Computed values

Compound & Space group & System & Functional & Result & expt. \\
\hline
WN & P63/mmc & - & PBEsol & D(E) averaged from about 0.2 eV below to about 0.2 eV above EF 0.328 states/eV per atom & - \\
Zn6S2Se3Te & #156 & - & PBEsol & electron effective mass m* 0.10 mₑ & - \\
AuInCr4S8 & #216 & spins ferromagnetic & PBEsol & D(E) averaged from about 0.4 eV below to about 0.4 eV above EF 0.118 states/eV per atom; spin polarization near the Fermi level 31.70 %; largest on-site spin moment 2.609 μB & - \\
low quartz (SiO2) & - & +2% biaxial strain in the (0001) plane & HSE06@PBE & calculated minimum direct band gap 7.740 eV & unstrained SiO2 (P42/mnm): optical gap = 8.75 eV (single crystal, 290 K, optical absorption threshold) \\